{"compound": "cubic CsPbBr₃", "space_group": "Pm3̄m, no. 221", "method": "DFT (PBEsol)", "bulk modulus B [GPa]": 22, "experiment": "CsPbBr3 (orthorhombic perovskite, Pnma): bulk modulus 17.5 GPa (300 K, high-pressure synchrotron powder XRD)"}
{"compound": "trigonal Ta₂Re₂S₇Te", "space_group": "P3m1, no. 156", "method": "vdW-DF3-opt1", "average volume per atom [Å3/atom]": 19}
{"compound": "tetragonal Li₄NpO₅", "space_group": "I4/m, no. 87", "method": "DFT (PBEsol)", "lattice parameter a [Å]": 6.648, "length of lattice vector c [Å]": 4.391, "mass density [g/cc]": 5.901, "mean nearest-neighbour (NN) spacing [Å]": 2.021, "experiment": "a = 6.698, c = 4.415 Å (298 K, powder X-ray diffraction)"}
{"compound": "ScCo2C", "space_group": "P6222", "system": "at 2.5 GPa", "method": "r2SCAN meta-GGA", "calculated electronic band gap [eV]": 0.0}
{"compound": "tetragonal Am", "space_group": "I4/mmm, no. 139", "method": "WC", "magnetic moment per atom [μ_B/atom]": 0.0}
{"compound": "monoclinic MgAgAlSe₃", "space_group": "Cm, no. 8", "system": "-1% strain applied along the [010] axis", "method": "evGW0@r2SCAN", "calculated min. direct gap [eV]": 2.401}
{"compound": "monoclinic Rh₃PtCu₄", "space_group": "P2/m, no. 10", "method": "r2SCAN meta-GGA", "average volume per atom [Å3/atom]": 13}
{"compound": "triclinic C₇H₅NTe₅", "space_group": "P1̄, no. 2", "method": "r2SCAN+D3(BJ)", "average volume per atom [Å3/atom]": 17}
{"compound": "tetragonal Mg₂NaAlSe₄", "space_group": "I4̄2m, no. 121", "method": "DFT (PBEsol)", "bulk modulus B [GPa]": 39}
{"compound": "cubic SnTiBr₆", "space_group": "Fm3̄m, no. 225", "method": "DFT-LDA", "remark": "without LO-TO splitting", "maximum zone-center phonon frequency (no LO-TO splitting) [cm-1]": 223}
{"compound": "stannite Cu2CdGeSe4", "space_group": "I-42m", "system": "+2% biaxial strain in the (001) plane", "method": "PBEsol+D3(BJ)", "strain energy E_s [meV per atom]": 3.392, "average in-plane normal stress (+ tensile, − compressive) [GPa]": 1.285}
{"compound": "tetragonal InAu₂Sb", "space_group": "P4/mmm, no. 123", "method": "r2SCAN meta-GGA", "lattice parameter a [Å]": 4.011, "length of lattice vector c [Å]": 5.723, "mass density [g/cc]": 11.37, "mean nearest-neighbour (NN) spacing [Å]": 2.836, "minimum first-shell distance around Au [Å]": 2.836, "maximum first-shell bond length around gold [Å]": 2.861}
{"compound": "tetragonal LaAg₂Ga₂", "space_group": "I4/mmm, no. 139", "method": "PET-MAD-S 1.6 (machine-learned potential)", "remark": "without LO-TO splitting", "maximum zone-center phonon frequency (no LO-TO splitting) [cm-1]": 210}
{"compound": "orthorhombic La₄Ni₄Ge₂AsP", "space_group": "Imm2, no. 44", "method": "DFT (PBEsol)", "average volume per atom [Å3/atom]": 20}
{"compound": "tetragonal Mn₂Fe₅Co", "space_group": "P4mm, no. 99", "method": "DFT (PBEsol)", "lattice parameter a [Å]": 2.774, "length of lattice vector c [Å]": 11.23, "mass density [g/cc]": 8.607, "mean nearest-neighbour (NN) spacing [Å]": 2.405}
{"compound": "Mo5Ni6Al", "space_group": "Immm", "method": "DFT (PBEsol)", "average volume per atom [Å3/atom]": 13}
{"compound": "monoclinic C₇F₅N", "space_group": "Pc, no. 7", "method": "rVV10", "formation energy [eV/atom]": -0.5}
{"compound": "cubic Ba₂ZnMoO₆", "space_group": "Fm3̄m, no. 225", "method": "HSE06 hybrid DFT", "strong-absorption onset (α = 10 μm⁻¹) [eV]": 4.173, "reflectance at 589 nm [%]": 14.58, "n(589 nm)": 2.235, "optical extinction coefficient at a wavelength of 589 nm": 0.000, "n(193 nm)": 1.325, "optical extinction coefficient at a wavelength of 193 nm": 0.605}
{"compound": "orthorhombic PdAu₅Zn₄", "space_group": "Cmmm, no. 65", "method": "r2SCAN+rVV10", "electronic DOS in a window of about ±0.2 eV centered on the Fermi energy [states/eV per atom]": 0.267}
{"compound": "monoclinic LiSbO₂", "space_group": "P2₁/m, no. 11", "method": "MACE-MPA-0+D3(BJ) (machine-learned potential)", "remark": "doubtful: it relaxed to a cell whose proportions differ from the given one's by over 8%", "lowest Γ-point phonon frequency excluding acoustic modes (imaginary reported as negative) [cm-1]": 113.2}
{"compound": "orthorhombic Ir₂AlB", "space_group": "Cmcm, no. 63", "method": "DFT (PBEsol)", "formation energy [eV/atom]": -0.6}
{"compound": "tetragonal Ga₂S₃", "space_group": "I4₁md, no. 109", "system": "+2% strain applied along the [001] axis", "method": "PBEsol+D3", "calculated electronic band gap [eV]": 2.5, "experiment": "unstrained Ga2S3 (monoclinic, Cc): band gap 3.05 eV (single crystal, 300 K, thermoreflectance)"}
{"compound": "orthorhombic FeCo₇", "space_group": "Pmmm, no. 47", "method": "r2SCAN meta-GGA", "formation energy [eV/atom]": 0.0}
{"compound": "trigonal TiSn₂NbS₈", "space_group": "P3m1, no. 156", "method": "rVV10", "lowest Γ-point phonon frequency excluding acoustic modes (imaginary reported as negative) [cm-1]": 19.94}